First-principles data

We ran DFT (LDA) on YPt2B2C in I4/mmm and found that its N(E) within ~0.4 eV of EF is 0.319 states/eV per atom.
When the (11-20) surface of RuNi2Cu in R3m, no. 160 (film 6.4 angstroms in thickness) is calculated with GAM, the E_vac − EF is 4.25 eV.
When neutral interstitial Zr in Zr2Zn3 in P4/mbm, no. 127 (simulation box of 30 atoms) is calculated with DFT-r2SCAN, the maximum host-atom displacement is 0.888 angstrom.
We ran PBEsol+DMFT on FeTeO3F in P21/c, no. 14 (remark: not the ground state) and found that its largest screened d-shell local moment in the paramagnetic phase is 4.741 μB and its maximum short-time (τ = 0) d-shell moment is 4.766 μB.
When a Bi substitutional on Ge (site 1 of 2) in Ag4CdGe2S7 in Cc, no. 9 (1 in every 4 substituted) is calculated with DFT-PBEsol, the substitution energy is 1.17 eV.
We ran DFT-r2SCAN on a neutral Ir vacancy in SrIrIn2Ga2 in Pmma, no. 51 (simulation box of 24 atoms) and found that its N(E) within ~0.4 eV of EF is 0.284 states/eV per atom.
When the (10-10) surface of MgCu3Zn2 in P63/mmc, no. 194 (film 3.6 angstroms in thickness) is calculated with DFT-HSE06 (remark: doubtful), the E_vac − EF is 4.02 eV.
We ran PET-MAD-S 1.6 (machine-learned potential) on the (010) surface of Rb3LuF6 in C2/m, no. 12 (film 9.9 angstroms in thickness) and found that its E_surf is 0.36 J m-2.
We ran DFT-HSE06 on the (10-10) surface of Zr6GeSb2 in P-62m (13.0 Å film) and found that its theoretical bandgap energy is 0.00 eV.
When Hf2Ni2BiSb in C2/m is calculated with r2SCAN+D3(BJ), the volumetric mass density is 10.54 g/cm³, the average nearest-neighbour interatomic distance is 2.573 angstrom, the lattice parameter a is 8.021 angstrom, the cell length b is 6.390 angstrom, the lattice constant c is 10.65 angstrom and the interaxial angle β in the conventional cell is 111.7 deg.
We ran DFT-PBEsol on SrCaZn2Cl8 in I-4 and found that its ΔEf is -1.82 eV per atom.
We ran DFT-HSE06 on a neutral Fe vacancy in FeAl3Si2 in I4cm, no. 108 (vs. pure elements, 24 atoms/cell) (remark: doubtful: it includes the strain energy of another functional's geometry) and found that its defect formation energy is 1.95 eV.
We ran TM on a neutral Ti antisite on the In site in MgTi4InC2 in P-6m2, no. 187 (simulation box of 32 atoms) and found that its N(E) within ~0.4 eV of EF is 0.710 states/eV per atom.
We ran MACE-MPA-0 (machine-learned potential) on a Sb substitutional on Te in Na5CuO2Te in P4/mmm, no. 123 (1 in every 4 substituted) and found that its substitution energy is 1.82 eV.
We ran DFT-r2SCAN on a Cd substitutional on Ag in AgP3O8 in C2/m, no. 12 (1 in every 4 substituted) and found that its net magnetic moment of the simulation cell (spin only) is 1 μB and its maximum local spin moment is 0.288 μB.
We ran DFT-r2SCAN on the (001) surface of WCrB in Pnma, no. 62 (film 10.6 angstroms in thickness) and found that its N(E) within ~0.2 eV of EF is 0.613 states/eV per atom.
We ran vdW-DF2 on Fe7Co in P4/mmm, no. 123 and found that its V/N is 12.2 Å3/atom.
Experimentally, undoped BiTaO4 (P-1) has a band gap of 3.06 eV (powder, UV-vis diffuse reflectance). When a Re substitutional on Ta (site 1 of 2) in BiTaO4 (bismuth tantalate) in P-1, no. 2 (1 in every 4 substituted) is calculated with DFT-r2SCAN, the theoretical largest gap near EF is 1.420 eV and the theoretical energy gap between occupied and unoccupied states is 0.000 eV.
When the (010) surface of La2OS2 in Cmc21, no. 36 (film 7.6 angstroms in thickness) is calculated with DFT-PBEsol, the EA is 2.81 eV.
When the (110) surface of TiTa2NbC4 in P4mm, no. 99 (film 11.0 angstroms in thickness) is calculated with HSEsol, the N(E) within ~0.2 eV of EF is 0.278 states/eV per atom.
When an In substitutional on Sn in K2TiSnO6 in P4mm, no. 99 (1 in every 4 substituted) is calculated with DFT-PBEsol, the substitution energy is 2.36 eV.
We ran HLE17 on BeAg2SiSe4 in I-4, no. 82 and found that its me* is 0.22 m_0.
We ran GW (G0W0 from r2SCAN) on Fe substituting for Co in Rb2RhCo2S4 in Fmmm (1 in 8) and found that its theoretical largest gap near EF is 0.627 eV and its theoretical energy gap between occupied and unoccupied states is 0.627 eV.
We ran SevenNet-l3i5 (machine-learned potential) on La4B2O3N2 in Cm, no. 8 and found that its V/N is 14.6 Å3/atom.
When a Cl substitutional on Se in B1 magnesium selenide (1 in every 27 substituted) is calculated with MS-B86bl (remark: doubtful: it includes the strain energy of another functional's geometry), the substitution energy is 0.79 eV.
When the (010) surface of CoPt6Ni5 in Cmmm (11.4 Å film) is calculated with DFT-r2SCAN, the N(E) within ~0.2 eV of EF is 1.009 states/eV per atom, the near-EF spin polarization is -64.88 % and the maximum local spin moment is 2.220 μB.
We ran r2SCAN+D3(BJ) on Ba2TaRuO6 in Fm-3m, no. 225 and found that its N(E) within ~0.4 eV of EF is 0.296 states/eV per atom, its near-EF spin polarization is -83.54 % and its maximum local spin moment is 0.680 μB.
We ran DFT-r2SCAN on Cl substituting for P in SrGaP in Pnma (1 in 8) and found that its lattice parameter a is 7.282 angstrom, its cell length b is 4.535 angstrom, its lattice constant c is 8.931 angstrom and its relative change in volume per atom is 0.840 %.
We ran DFT-PBEsol on Zr3VIn2C2 in P3m1, no. 156 and found that its ΔEf is -0.65 eV per atom.
We ran DFT-PBEsol on MnPd4Cu4 in I4/mmm, no. 139 and found that its magnetic moment is 0.48 μB per atom.
When a neutral Ni vacancy in UNiO4 in Imma (24-atom cell, from the pure elements) is calculated with DFT-PBEsol, the defect formation energy is 2.03 eV.
We ran rVV10 on a neutral Se vacancy (site 2 of 2) in Hf2S2SeTe in P1, no. 1 (vs. pure elements, 24 atoms/cell) (remark: doubtful: it relaxed to a cell whose proportions differ from the given one's by over 8%) and found that its defect formation energy is 3.55 eV.